Simulation summary

According to vdW-DF-cx, ScCo2Zn (space group Cmcm, no. 63) has a density of states within about 0.4 eV of the Fermi level of 1.102 states/eV per atom and a largest spin moment on one atom of 0.004 μB.
According to DFT (PBEsol), LaScGa2 (space group Fm-3m) has a bulk modulus of 70 GPa.
According to r2SCAN meta-GGA, ordered NaAl0.75Ga0.25PH (space group Cm, no. 8) has a formation energy of -0.56 eV per atom.
At the r2SCAN meta-GGA level, the P_N defect in Mo3Zn2N (space group P4_132, no. 213) (site fraction 1/4) shows a substitution energy of 1.35 eV.
According to BEEF-vdW, a (100) slab of Ni5Sn (space group Cmmm, no. 65) (film thickness 3.7 Å) (remark: doubtful: it includes the strain energy of another functional's geometry) has a surface energy of 1.66 J/m².
According to r2SCAN meta-GGA, a (11-20) slab of Sr2Ni3 (space group P-3m1, no. 164) (film thickness 8.1 Å) has a surface energy of 0.98 J/m².
According to Stillinger-Weber (force field), ordered Zn0.75Cd0.25Se (space group Amm2, no. 38) has an energy of mixing from ZnSe and CdSe in the P42/mnm structure of 12.38 meV/atom.
At the r²SCAN+SOC level, the Cd_Sn defect in Ag6SnSb (space group P4/mmm, no. 123) (site fraction 1/4) (remark: doubtful) shows a density of states within about 0.4 eV of the Fermi level of 0.288 states/eV per atom.
At the AM05 level, Mg3Si2 (space group P4/mbm, no. 127) (remark: doubtful: it includes the strain energy of another functional's geometry) shows a formation energy of -0.07 eV per atom.
According to HSE06 hybrid DFT, a (100) slab of Mn2FeCo (space group I-4m2, no. 119) (film thickness 3.5 Å) (remark: doubtful: it includes the strain energy of another functional's geometry) has a surface energy of 0.00 J/m².
At the PET-OMat-S (machine-learned potential) level, the La_Sr defect (next to 12 Al, 1 Ca and 3 Sr) in ordered Sr0.75Ca0.25Al2 (space group Cm, no. 8) (site fraction 1/9) shows a substitution energy of -0.79 eV.
According to HSE12s, a (001) slab of orthorhombic BaCu2Se2 (film thickness 5.3 Å) has a calculated band gap of 1.48 eV. Experiment gives bulk BaCu2Se2 (Pnma) a band gap of 1.63 eV (diffuse reflectance).
At the r2SCAN meta-GGA level, the Fe_Co defect in Ti4Co (space group I4/m, no. 87) (site fraction 1/5) shows a substitution energy of 0.33 eV.
According to r2SCAN meta-GGA, Mg3ZrIr4 (space group P4/mmm, no. 123) has a lattice constant a of 4.436 Å and a lattice constant c of 6.291 Å.
At the DFT-LDA level, Mg2Zn4InGa3O12 (space group Pm) shows a calculated band gap of 1.07 eV.
According to SevenNet-0 (machine-learned potential), Ir5CuAl4 (space group P4/mmm, no. 123) has an elastic constant C44 of 69.79 GPa, a Poisson's ratio (Hill average) of 0.428, a longitudinal speed of sound in a polycrystal of 4.726 km/s, a transverse speed of sound in a polycrystal of 1.674 km/s and an elastic Debye temperature of 236.7 K.
At the r2SCAN meta-GGA level, a (100) slab of ordered In0.2Ga0.8Sb (space group Imm2, no. 44) (film thickness 8.8 Å) shows an electron affinity of 3.94 eV.
At the r2SCAN meta-GGA level, a (110) slab of ordered Hf0.25Zr0.25Ti0.5N (space group P4mm, no. 99) (film thickness 6.6 Å) shows a density of states within about 0.2 eV of the Fermi level of 0.345 states/eV per atom.
According to MS1, a neutral Zr vacancy (site 1 of 2) in Zr4Ti3N7 (space group P-1) (28-atom cell) has a density of states within about 0.4 eV of the Fermi level of 0.298 states/eV per atom.
According to DFT (PBEsol), a neutral C interstitial in AgGa7 (space group Fm-3m) (32-atom cell, Ga-rich) (remark: doubtful) has a formation energy of 2.45 eV.
At the SevenNet-0 (machine-learned potential) level, ordered Hf0.5Zr0.25Ti0.25GeO4 (space group Pmm2, no. 25) shows a formation energy of -2.45 eV per atom.
According to HSE06 hybrid DFT, the Ag_Cu defect in stannite Cu2ZnGeTe4 (site fraction 1/8) (remark: doubtful) has a calculated widest gap near the Fermi level of 0.385 eV.
According to HSE06 hybrid DFT, a (001) slab of Ta3Au2 (space group I4/mmm, no. 139) (film thickness 7.6 Å) has a work function of 4.86 eV.
According to r2SCAN meta-GGA, a (010) slab of Au9Sn (space group C2/m, no. 12) (film thickness 6.2 Å) has a density of states within about 0.2 eV of the Fermi level of 0.329 states/eV per atom.